With DFT (PBEsol), we obtain for La4Zr3O12 (R-3) ((0001) in-plane biaxial strain of -0.5%) a V/N of 13.4 Å³ per atom.

With PET-OMAD-S+D3(BJ) (machine-learned potential), we obtain for PbCdI4 (P3m1) ((0001) in-plane biaxial strain of +2.4%) a V/N of 35.6 Å³ per atom.

With MACE-MPA-0 (machine-learned potential), we obtain for IrNiSi4 (R-3m) a V/N of 14.6 Å³ per atom.

Calculations on SnGe2SiO8 (Pm) with DFT (PBEsol) yield a V/N of 9.7 Å³ per atom.

With DFT (PBE), we obtain for LuIn2Al (P4/mmm) a V/N of 22.4 Å³ per atom.

Calculations on SnMoS4 (P3m1) with rev-vdW-DF2 yield a V/N of 20.4 Å³ per atom.

With DFT (PBE), we obtain for Cu2PbPAs (P4mm) a V/N of 21.4 Å³ per atom.

With r2SCAN meta-GGA, we obtain for B2 AuZn (Pm-3m) a V/N of 15.7 Å³ per atom. Experimentally, AuZn (Pm-3m) has a volume of 15.58 Å³/atom (diffraction).